## Y2ScNi [Pnma, no. 62]
PBEsol results
formation energy: -0.2 eV/atom

## BeAl2O4 [Pnma]
r2SCAN+rVV10 results
formation energy: -3.3 eV/atom
observed: formation enthalpy -2301 kJ/mol, or -3.407 eV/atom (298 K, Kubaschewski's thermochemical tables)

## ScTiO [P4/nmm, no. 129]
r2SCAN results
formation energy: -2.1 eV/atom

## Hg24Zn7MoSe32 [C2]
r2SCAN+rVV10 results
formation energy: -0.3 eV/atom

## BaCu2O2 [I41/amd, no. 141]
r2SCANh results
formation energy: -1.5 eV/atom

## Zr6AlO [R-3, no. 148]
r2SCAN results
formation energy: -0.8 eV/atom

## Ag16Cd7Ge8TaTe8Se24 [Cm, no. 8]
r2SCAN+rVV10 results
formation energy: -0.3 eV/atom

## NaLaTe2 [P21/m]
r2SCAN results
formation energy: -1.6 eV/atom

## fergusonite lanthanum niobate
PBE0 results
formation energy: -3.3 eV/atom

## CsNd2CuSe4 [Cmcm]
r2SCAN results
formation energy: -1.8 eV/atom

## Ge2AsTe4 [C2/m, no. 12]
r2SCAN+rVV10 results
formation energy: 0.0 eV/atom

## Cd5TeS4 [I-4, no. 82]
r2SCAN results
formation energy: -0.7 eV/atom